crystal	space group	case	functional	remark	result	experiment
Li7TaO6	R3	-	r2SCAN	-	magnetization M 0.00 μB per atom	-
Sr3Te2Br2	R-3m	-	r2SCAN+rVV10	-	bulk elastic modulus 27 GPa	-
VNi12CuZn2	P4/mmm	(112) surface	r2SCAN	-	surface energy per unit area 2.36 J m-2	-
K40Cu7PO16Se8	Fmm2, no. 42	-	r2SCAN	-	mean atomic volume 27.1 Å^3/atom	-
ZnSiN2	Pca21	-	TASK	-	TASK-calculated energy separation between the lowest direct gap and the fundamental gap 0.28 eV	-
CaAu3Cd2	P63/mmc	-	r2SCAN	-	shear elastic modulus 20 GPa; Young's modulus 54 GPa	-
PbCl2-type SnCl2	-	-	HSE06	-	computed VBM–CBM gap 3.91 eV	band gap 3.9 eV
calcite-type FeBO3	R-3c	element: O	r2SCAN+U	-	O vacancy formation energy E_vac at the surface 2.18 eV	-
rhombohedral perovskite LaGaO3	-	element: O, temperature: 1200, vacancies: 2	PET-MAD corrected by r2SCAN+U, by classical dynamics	-	log₁₀ D*(O) (value or upper bound, 1200 K, 2% O vacancies, MD with a DFT-corrected MLIP) -6.18 cm²/s; log₁₀ of the 1200 K O ionic conductivity σ (O vacancy fraction 2%, may be an upper limit) -0.60 log₁₀ of S/cm; activation energy of oxygen self-diffusion with 2% vacancies on the oxygen sublattice from molecular dynamics with a DFT-corrected interatomic potential 0.46 eV	-
Sc3CNCl2	R3m, no. 160	-	r2SCAN+rVV10	-	mean atomic volume 15.9 Å^3/atom	-
Ca2CuAl2Si3	P3m1, no. 156	-	r2SCAN	-	magnetization M 0.00 μB per atom	-
CsRbNi18In16Sb4	R3m, no. 160	-	r2SCAN+rVV10	-	mean atomic volume 19.9 Å^3/atom	-
Mo4PtGaN2	P2/m, no. 10	(001) face	r2SCAN	-	surface energy per unit area 1.31 J m-2	-
Ga5SbAs4	Cmc2_1, no. 36	-	r2SCAN	-	ρ 5.34 g/cm³; ΔE vs. competing phases 32 meV/atom; cohesive energy 3.19 eV atom⁻¹	-
K8Pb8O11	P2, no. 3	NSP calculation	r2SCAN	-	computed VBM–CBM gap 0.57 eV	-
ZrIrAs	P6_3mc, no. 186	-	r2SCAN	-	ρ 10.52 g/cm³; cohesive energy 6.24 eV atom⁻¹	-
Ag2CdGeTe3Se	Cm	-	r2SCAN+rVV10	-	formation energy -0.20 eV atom⁻¹	-
MgZn2Be3Te6	I-42d	-	r2SCAN+rVV10, without spin-orbit coupling, averaged at 300 K, over all directions	-	average hole effective mass 0.53 m_e	-
Mn2Co2Ni2SnGe	R-3m, no. 166	(10-11) face	r2SCAN	-	surface energy per unit area 1.74 J m-2	-
GaP2O2N3	Pbam, no. 55	-	r2SCAN	-	ρ 4.23 g/cm³; ΔE vs. competing phases 75 meV/atom; cohesive energy 4.82 eV atom⁻¹	-
GaAl3Te4	P3m1, no. 156	(10-17) face	r2SCAN+rVV10	may be polar	surface energy per unit area 0.47 J m-2	-
NaLa2SbO6	P2_1/c, no. 14	(011) face	r2SCAN+U	perhaps lowered by a distortion	surface energy per unit area 1.27 J m-2	-
RbCu10MnSb4S12Cl	Fmm2, no. 42	-	HSE06	-	formation energy -0.40 eV atom⁻¹	-
MnAl7Nb7WO32	Pm, no. 6	-	r2SCAN0	the magnetic order is undecided	magnetization M 0.10 μB per atom	-
Ag2GeS3	Cc, no. 9	-	HSE06	-	computed VBM–CBM gap 2.06 eV	Ag2GeS3 (Cmc21): band gap 2.04 eV (powder, UV-vis diffuse reflectance)
Na2LiAs	P6_3/mmc, no. 194	-	HSE06	-	computed smallest direct gap 1.12 eV; computed E_gap with SO coupling 1.03 eV; ρ 2.46 g/cm³; ΔE vs. competing phases 1 meV/atom	-
Mg2Hf4TiNbN8	I4/mmm, no. 139	-	r2SCAN	-	formation energy -1.71 eV atom⁻¹	-
Zn9SnS10	C2, no. 5	-	a learned potential, on slabs that it relaxed and DFT didn't	-	weighted surface energy ⟨γ⟩ from the Wulff construction (slabs optimised with an ML potential, not with DFT) 0.51 J m-2; relative area of the predominant {hkl} family on the equilibrium crystal shape (ECS), from MLIP-optimized slabs without DFT reoptimization 54 %; Wulff shape flatness (MLIP-relaxed slabs, no DFT relaxation) 1.54; equilibrium morphology elongation (slabs optimised with an ML potential, not with DFT) 1.01; Wulff shape sphericity (MLIP-relaxed slabs, no DFT relaxation) 0.80	-
AlI3	P2_1/c, no. 14	-	r2SCAN+rVV10	-	formation energy -0.73 eV atom⁻¹	formation enthalpy -313.8 kJ/mol (298 K)
Ba4WO7	P2_1/c, no. 14	(10-1) face	r2SCAN	-	surface energy per unit area 0.71 J m-2	-
HgAs2O6	P-31m, no. 162	(10-12) face	HSE06, with the vacuum from r2SCAN+rVV10	-	ionisation potential at the HSE06 level 8.47 eV; EA (HSE06, most stable surface) 5.83 eV	-
Na2Mo3Te4	P-1, no. 2	-	HSE06	-	computed VBM–CBM gap 1.28 eV	-